Calculated properties

A Ba dopant on a La site in ScLaGeO5 in C2/c, #15 (substitution level 1/4) was studied in PET-OMat-S (machine-learned potential), where its substitution energy equals 3.42 eV.
Within r2SCAN meta-GGA, Zn substituting for Ga (10-fold site) in CaAg6Ga4 in P-6m2 (12.5% Zn) is found to have an a of 7.365 angstrom, a c-axis lattice parameter of 4.352 angstrom, an average bond length at the dopant site (10 nearest neighbors) of 2.862 angstrom and a relative change in volume per atom of -0.370 %.
PtFeTiLi(110) surface in F-43m, #216 (film 8.3 angstroms in thickness) was studied in PET-OMat-S (machine-learned potential), where its E_surf equals 1.57 J m-2.
Within MACE-MPA-0+D3(BJ) (machine-learned potential), Ba3Sc4O9 in R-3m is found to have an atomic volume of 14.5 A^3/atom.
Within r2SCAN meta-GGA, Te substituting for Cl in La2CN3Cl in Cmmm (1 in 4) is found to have an a of 9.641 angstrom, a unit-cell edge length b of 13.58 angstrom, a c-axis lattice parameter of 3.977 angstrom, an average bond length at the dopant site (22 nearest neighbors) of 3.645 angstrom and a relative change in volume per atom of 1.857 %.
Within r2SCAN meta-GGA, a Na dopant on a Ca site in RhCaF6 in R-3, #148 (substitution level 1/4) is found to have a calculated width of the largest electronic gap close to E_F of 1.948 eV and a calculated occupied-unoccupied gap of 0.000 eV.
lithia in Fm-3m, #225 was studied in DFT (PBEsol), where its atomic volume equals 8.0 A^3/atom. Measurements on Li2O (Fm-3m) find a volume of 8.19 Å³/atom (diffraction).
Within HSE06 hybrid DFT, a neutral vacancy on the P sublattice (site 4 of 4) in ordered Ga0.25Al1.75NP in Cm, #8 (pure-element reservoirs, 48-atom supercell) (remark: doubtful: it includes the strain energy of another functional's geometry) is found to have a defect formation energy of 1.93 eV.
Within vdW-DF2, a P dopant on a Si site (next to 4 Sn) in ordered Si0.5Sn0.5 in P-3m1, #164 (25% P-doped) is found to have a calculated occupied-unoccupied gap of 0.000 eV.
A neutral Ag antisite on the vanadium site in VCu2AgSe4 in P-42m, #111 (32 atoms/cell) was studied in optB88-vdW (remark: doubtful: the moment doesn't fit the electron count, so bands are partly filled on this k-mesh), where its calculated width of the largest electronic gap close to E_F equals 0.642 eV and its calculated occupied-unoccupied gap equals 0.000 eV.
A neutral vacancy on the Pb sublattice (4-fold site) in Pb4F7I in Cmcm, #63 (pure-element reservoirs, 24-atom supercell) was studied in optB88-vdW, where its defect formation energy equals 5.91 eV.
Within r2SCAN meta-GGA, ordered Cs0.5Rb0.5Na2As0.75P0.25 in Fmm2, #42 (remark: doubtful) is found to have a hole effective mass (harmonic mean over directions) of 1.171 m0.
The (010) surface of Ir2NiCu2Al5 in Amm2 (6.3 Å film) was studied in HISS, where its calculated band gap equals 0.00 eV.
A (100) slab of Ni2Co3Fe2 (roughly 8 angstroms thick, using the ordered phase's crystallographic axes, outermost iron atoms replaced by ruthenium) was studied in DFT-LDA, where its DOS within ~0.2 eV of E_F equals 1.212 states/eV per atom, its spin polarization ratio near the Fermi energy equals -28.28 % and its largest single-site spin moment (m_max) equals 2.577 μ_B.
Within rVV10, a P dopant on a S site (site 4 of 8) in ordered W0.2Mo0.8S1.6Se0.4 in Cm, #8 (substitution level 1/24) (remark: doubtful: it relaxed to a cell whose proportions differ from the given one's by over 8%) is found to have a calculated occupied-unoccupied gap of 0.000 eV.
A neutral Mg antisite on the Zr site (12-fold site) in Bi2Zr6Mg in P31m, #157 (pure-element reservoirs, 27-atom supercell) was studied in DFT (PBEsol), where its defect formation energy equals 0.24 eV.
Within r2SCAN meta-GGA, Sn2ZrSe6 in R-3, #148 (remark: doubtful: it includes the strain energy of another functional's geometry) is found to have a heat of formation of -0.74 eV/atom.
A Ge dopant on an As site in Ni2Sr2As2N in C2/m, #12 (substitution level 1/8) was studied in HSE06 hybrid DFT, where its substitution energy equals 0.56 eV.
SrAg2Zn2 in P4/nmm was studied in DFT (PBEsol), where its compression modulus equals 60 GPa.
anti-CdCl2-type cesium monoxide(11-20) surface (film 10.3 angstroms in thickness) was studied in PBE0@PBE, where its calculated direct band gap equals 2.825 eV. Experimentally, bulk Cs2O (R-3m) has a smallest direct gap of 2.2 eV (powder, 4.2 K, optical absorption).
A Pt dopant on a Ti site in TiTlCs2Cl6 in Fm-3m, #225 (substitution level 1/4) was studied in r2SCAN-L (remark: doubtful: the cell's symmetry or starting geometry may have kept it from a lower structure), where its total magnetic moment per cell equals 4 μ_B and its largest single-site spin moment (m_max) equals 0.798 μ_B.
Within r2SCAN meta-GGA, the (100) surface of YPd2Sn2 in P4/nmm (4.4 Å film) is found to have an E_surf of 0.90 J m-2.
Within r2SCAN meta-GGA, Ga substituting for Al in In5Al in Fmmm (1 in 4) is found to have a substitution energy of -0.18 eV.
Within DFT (PBEsol), NbCaB4(11-20) surface in P6/mmm, #191 (film 6.2 angstroms in thickness) is found to have a workfunction of 3.71 eV.